| Compound | Symmetry | Method | Result | lab value |
|---|---|---|---|---|
| ZnNiMnO(PO₄)₂ | Pnma | r2SCAN+U | average volume per atom 11.3 Å^3/atom | - |
| PdCuAu | Cmcm | r2SCAN | plasma frequency ω_p 6.49 eV; rms electron group velocity at E_F 8.94 ×10⁵ m/s; ρ_0λ product 10.6 ×10⁻¹⁶ Ω m²; ω_p,min 6.11 eV; highest plasma frequency ω_p in any direction 6.90 eV; product of resistivity and electron mean free path along the most favourable axis 8.67 ×10⁻¹⁶ Ω m² | - |
| zinc cobaltite (ZnCo₂O₄) | Fd3̄m | HSE06 | theoretical minimum vertical gap between the valence and conduction bands 4.03 eV; theoretical E_gap with SO coupling 3.95 eV | ZnCo2O4 (Fd-3m): optical gap 2.26 eV (film, optical transmission) |
| SrAu₂Zn₅ | Immm | r2SCAN | ε′(633 nm) -19; ε_2 at 633 nm 20 | - |
| AuBi | P6₃/mmc | r2SCAN+rVV10 | interband part of Im ε(ω) at a photon energy of 3 eV 19; interband part of Im ε(ω) at a photon energy of 5 eV 5.7 | - |
| La₂Rh₄Ge₃Sb | P4̄m2 | r2SCAN | number of electrons in occupied 5d states per La atom 2.1; barycentre of the filled part of the La 5d band referenced to the Fermi energy -2.70 eV; number of electrons in occupied 4f states per La atom 0.2; barycentre of the filled part of the La 4f band referenced to the Fermi energy -1.91 eV; number of electrons in occupied 4d states per Rh atom 8.4; barycentre of the filled part of the Rh 4d band referenced to the Fermi energy -2.79 eV | - |
| Ca₄Zn | I4/mmm | r2SCAN | volume-specific absorption cross-section σ_abs/V of a small sphere in H₂O (400–700 nm) 63 μm²/μm³; volume-specific absorption cross-section σ_abs/V of a small sphere in H₂O (700–1350 nm) 5.4 μm²/μm³ | - |
| Cu₂ZrSe₂S | C2/m | HSE06 | theoretical minimum vertical gap between the valence and conduction bands 1.10 eV; theoretical E_gap with SO coupling 1.01 eV | - |
| RbSi₃As₃ | Pbam | r2SCAN+rVV10 | average volume per atom 26.0 Å^3/atom | - |
| Na₂BeSnCl₆ | R3 | r2SCAN+rVV10 | nearest-neighbour bond length d(Be–Cl) 1.93 angstrom; nearest-neighbour bond length d(Sn–Cl) 2.54 angstrom; nearest-neighbour bond length d(Na–Cl) 2.75 angstrom | - |
| Sr2NiPd4Ge3 | P-4m2 | r2SCAN | N(E_F) 0.54 per eV per atom | - |
| AgCu₇F₁₂ | Im3̄ | r2SCAN | net spin moment 0.20 μB per atom | - |